DFT results

According to HSE06, akimotoite (magnesium metasilicate) (space group R-3) has an E_form of -2.8 eV atom⁻¹. As measured, it has a formation enthalpy of -1509 kJ/mol, or -3.128 eV/atom (akimotoite, 298 K).
According to r2SCANh, triclinic C15Hf8N32Si (space group P1) has an E_form of -0.6 eV atom⁻¹.
According to r2SCAN, tetragonal AlMg4Sc3 (space group P4mm) has an E_form of -0.1 eV atom⁻¹.
According to r2SCAN, Zn5Al2S8 (space group C2) has an E_form of -1.1 eV atom⁻¹.
According to r2SCAN, orthorhombic La3Si (space group Pnma) has an E_form of -0.5 eV atom⁻¹.
According to r2SCAN+rVV10, titanite-type CaSi2O5 (space group C2/c) has an E_form of -3.2 eV atom⁻¹. In the lab, CaSi2O5 (P-1) shows a formation enthalpy of -2483 kJ/mol (by high-temperature oxide melt calorimetry).
At the r2SCAN level, tetragonal CuPdZr (space group I4mm) shows an E_form of -0.5 eV atom⁻¹.
According to r2SCAN, OsPdSb6 (space group C2/m) has an E_form of -0.2 eV atom⁻¹.
According to r2SCANh, trigonal Ag3Ge4InLa12S28 (space group P3) has an E_form of -1.8 eV atom⁻¹.
According to r2SCAN, monoclinic Eu2Ga3Mg (space group Cm) has an E_form of -0.5 eV atom⁻¹.
According to r2SCAN, Li3MgAg6 (space group P4mm) has an E_form of -0.1 eV atom⁻¹.
At the r2SCAN+rVV10 level, rhombohedral aluminium carbide shows an E_form of -0.2 eV atom⁻¹. As measured, it has a formation enthalpy of -209 kJ/mol (298 K).